First-principles data

Task: estimate the r2SCAN result for Tl<sub>4</sub>In<sub>2</sub>Cr<sub>3</sub>HfTi<sub>2</sub>Se<sub>16</sub> (C2).
Answer: shear modulus 14 GPa and Young's modulus 36 GPa

Task: estimate the r2SCAN result for Fe<sub>2</sub>TaAl (P4/mmm).
Answer: shear modulus 160 GPa and Young's modulus 392 GPa

Q: What does r2SCAN+rVV10 give for Ba<sub>7</sub>Zr(BO<sub>3</sub>)<sub>6</sub> (R-3)?
A: The shear modulus is 31 GPa and the Young's modulus is 81 GPa.

Task: estimate the r2SCAN+rVV10 result for Sr<sub>3</sub>ZrO<sub>5</sub> (P4/mbm).
Answer: shear modulus 62 GPa and Young's modulus 158 GPa

Task: estimate the PBEsol result for YMo4Ge2 (Pnnm).
Answer: shear modulus 76 GPa and Young's modulus 199 GPa

Task: estimate the r2SCAN result for MgGa2N2 (P3m1).
Answer: shear modulus 60 GPa and Young's modulus 156 GPa

Task: estimate the r2SCAN+rVV10 result for CsScTe4 (C2/m).
Answer: shear modulus 11 GPa and Young's modulus 27 GPa

Task: estimate the r2SCAN+rVV10 result for LiNi<sub>4</sub>Zn<sub>4</sub>GaGe<sub>2</sub> (Imma).
Answer: shear modulus 52 GPa and Young's modulus 137 GPa

Task: estimate the r2SCAN+U result for olivine-type CaMnGeO<sub>4</sub>.
Answer: shear modulus 46 GPa and Young's modulus 120 GPa

Task: estimate the r2SCAN result for Zr<sub>8</sub>N<sub>7</sub> (Fm-3m).
Answer: shear modulus 124 GPa and Young's modulus 318 GPa

Q: What does r2SCAN+D4 give for Al<sub>2</sub>GeSe<sub>4</sub> (P-3m1)?
A: The shear modulus is 19 GPa and the Young's modulus is 48 GPa.

Task: estimate the r2SCAN+rVV10 result for Th<sub>8</sub>FeCo<sub>6</sub>NiSb<sub>8</sub> (F-43m).
Answer: shear modulus 51 GPa and Young's modulus 133 GPa

Q: What does r2SCAN+rVV10 give for K<sub>3</sub>TaTe<sub>4</sub> (Pmn2<sub>1</sub>)?
A: The shear modulus is 7 GPa and the Young's modulus is 18 GPa.

Task: estimate the r2SCAN result for Lu<sub>4</sub>Si<sub>9</sub>O<sub>3</sub>N<sub>14</sub> (Cm).
Answer: shear modulus 89 GPa and Young's modulus 229 GPa

Q: What does r2SCAN give for Ti5Si3 (P63/mcm)?
A: The shear modulus is 103 GPa and the Young's modulus is 250 GPa.
In experiments on it, the shear modulus is 96 GPa (single crystal, Hill average of elastic constants measured by resonance) and the Young's modulus is 225 GPa (Mn5Si3 type).

Task: estimate the r2SCAN+rVV10 result for LiAgIn<sub>2</sub>S<sub>4</sub> (I-42m).
Answer: shear modulus 16.5 GPa and Young's modulus 44.9 GPa